DFT results

Task: estimate the GFN1-xTB (tight binding) result for a sheet of MoSSe (uniaxial strain of +0.75% in the sheet plane, transverse to the shortest primitive vector).
Answer: electron effective mass 0.56 mₑ

Q: What does vdW-DF-C09 give for Sn<sub>2</sub>SSe (space group No. 31) (-1% [001] uniaxial strain)?
A: The electron effective mass is 0.22 mₑ.

Task: estimate the DFT-PBE result for ScGaGe (space group No. 194).
Answer: ΔH<sub>f</sub> -0.40 eV atom⁻¹

Q: What does DFT-PBE give for Li<sub>4</sub>NaF<sub>5</sub> (space group No. 166)?
A: The ΔH<sub>f</sub> is -2.89 eV atom⁻¹.

In the lab, ZnSO4 (Pnma) shows a = 8.604, b = 6.746, c = 4.774 Å (diffraction, on the paper's own axes) and a density of 3.883 g/cm³ (zinkosite, 298 K).
Task: estimate the DFT-PBEsol result for ZnSO4 (space group Pnma).
Answer: lattice parameter a 8.614 Å, unit-cell parameter b 6.677 Å, unit-cell edge length c 4.767 Å, mass per unit volume 3.911 g/cm³ and mean nearest-neighbour distance 1.564 Å

Task: estimate the DFT-PBEsol result for GaAl<sub>7</sub>N<sub>8</sub> (space group No. 25) (+1.5% [001] uniaxial strain).
Answer: mean atomic volume 10.6 Å³/atom

Task: estimate the DFT-PBE result for LuV2Fe10 (space group Immm).
Answer: ΔH<sub>f</sub> -0.09 eV atom⁻¹

Task: estimate the DFT (LDA) result for CdMnTe<sub>2</sub> (space group No. 164).
Answer: ΔH<sub>f</sub> -0.08 eV atom⁻¹

Task: estimate the DFT-PBE result for CdZnTe<sub>2</sub> (space group No. 115).
Answer: mean atomic volume 32.8 Å³/atom

Task: estimate the PET-OMat-S (machine-learned potential) result for zincblende InSb (-2% [001] uniaxial strain).
Answer: energy difference ΔE with respect to the unstrained lattice 1.091 meV per atom and uniaxial tensile stress (negative in compression) -0.490 GPa

Q: What does DFT (LDA) give for Al<sub>2</sub>TeSe (space group No. 160)?
A: The lowest zone-centre optic mode frequency (negative when imaginary) is 55.65 cm-1.

Task: estimate the PET-OMat-S (machine-learned potential) result for FeNi<sub>7</sub> (space group No. 12) (remark: without LO-TO splitting).
Answer: highest optical phonon frequency at Γ 297 cm-1

In the lab, BaTiO3 (Amm2) shows a refractive index of 2.395 (orthorhombic, at 589 nm, least principal value). In the lab, BaTiO3 (P4mm) shows an electronic permittivity of 5.8 (square of refractive index).
Task: estimate the DFT-PBEsol result for BaTiO<sub>3</sub> (space group No. 38).
Answer: average ε<sub>∞</sub> 5.569 and zero-frequency electronic refractive index (directional average) 2.360

Q: What does DFT (LDA) give for RuNi<sub>2</sub>Cu (space group No. 65)?
A: The mass per unit volume is 10.50 g/cm³, the mean nearest-neighbour distance is 2.487 Å, the lattice parameter a is 5.019 Å, the unit-cell parameter b is 7.144 Å, the unit-cell edge length c is 2.487 Å and the average distance from the Ru site to its 12 nearest neighbors is 2.507 Å.

Q: What does PBE+D4 give for Ga2Al2N3As (space group P3m1) (+2% uniaxial strain along [11-20])?
A: The mean atomic volume is 13.4 Å³/atom.

Task: estimate the MACE-MPA-0 (machine-learned potential) result for ZrMo<sub>3</sub>N<sub>4</sub> (space group No. 10).
Answer: Hill-averaged shear modulus G<sub>H</sub> 152.7 GPa and Young's modulus (Voigt–Reuss–Hill average) 398.3 GPa

Q: What does r2SCANh give for TiSi4C5 (space group R3m) (at 2 GPa)?
A: The calculated E<sub>g</sub> is 1.86 eV.

Q: What does Stillinger-Weber (force field) give for a sheet of WMoSe<sub>4</sub> (biaxial strain ε<sub>∥</sub> = -1%) (remark: without LO-TO splitting)?
A: The highest optical phonon frequency at Γ is 392 cm-1.

Measurements on CrN (orthorhombic antiferromagnetic, Pnma) find an ordered moment of 2.36 μB (for Cr, neutron diffraction).
Task: estimate the DFT-PBE result for CrN (space group I4/mmm).
Answer: maximum spin magnetic moment on a single atom 2.339 μ_B

Task: estimate the DFT-r2SCAN result for GeSn<sub>3</sub>O<sub>4</sub> (space group No. 99) (fixed CdSn<sub>3</sub>O<sub>4</sub> cell).
Answer: calculated lowest direct band-gap energy E<sub>dir</sub> 1.687 eV

When V3Ge (Pm-3n) is measured, the volume is 13.61 Å³/atom (diffraction).
Task: estimate the DFT-PBE result for A15 V<sub>3</sub>Ge.
Answer: mean atomic volume 13.6 Å³/atom

Q: What does r2SCAN+rVV10 give for TiTa<sub>2</sub>NbCo<sub>8</sub> (space group No. 160) (-1.6% [0001] uniaxial strain)?
A: The net spin moment is 0.90 μB per atom.

Task: estimate the PBE+D3 result for Ga<sub>2</sub>B<sub>3</sub>N<sub>4</sub>Sb (space group No. 160) (remark: doubtful: it includes the strain energy of another functional's geometry).
Answer: ΔH<sub>f</sub> -0.41 eV atom⁻¹

Task: estimate the SevenNet-l3i5 (machine-learned potential) result for Hf<sub>3</sub>Zr<sub>2</sub>B<sub>4</sub>N (space group No. 160).
Answer: mean atomic volume 13.8 Å³/atom

Q: What does DFT-PBE give for AlLuO3 (space group P3m1)?
A: The mean atomic volume is 12.5 Å³/atom.

Measurements on TiN (Fm-3m) find a volume of 9.51 Å³/atom (diffraction).
Q: What does DFT-PBEsol give for rock-salt TiN (space group Fm-3m)?
A: The mean atomic volume is 9.3 Å³/atom.

Q: What does MACE-MPA-0 (machine-learned potential) give for BaPbSn<sub>2</sub>O<sub>6</sub> (space group No. 25)?
A: The lowest zone-centre optic mode frequency (negative when imaginary) is 43.85 cm-1.

Q: What does PBE+D3(BJ) give for Zn3SSeTe (space group P3m1) (+0.75% biaxial strain in the (0001) plane)?
A: The mean atomic volume is 23.5 Å³/atom.

Task: estimate the PET-OMAD-S (machine-learned potential) result for Pb2SiC (space group Cm).
Answer: mean atomic volume 21.3 Å³/atom

Experiment gives unstrained Ag2O (Pn-3m) a band gap of 1.2 eV (300 K).
Task: estimate the DFT (LDA) result for cubic Ag2O (space group Pn-3m) (+1.6% biaxial strain in the (001) plane, other dimensions held).
Answer: calculated E<sub>g</sub> 0.00 eV

Task: estimate the SevenNet-l3i5 (machine-learned potential) result for NbZr<sub>2</sub>O<sub>6</sub> (space group No. 139).
Answer: mean atomic volume 11.2 Å³/atom

When unstrained SiC (P63mc) is measured, the volume is 10.34 Å³/atom (diffraction).
Task: estimate the WC result for 2H-SiC (space group No. 186) (-0.5% [0001] uniaxial strain).
Answer: mean atomic volume 10.4 Å³/atom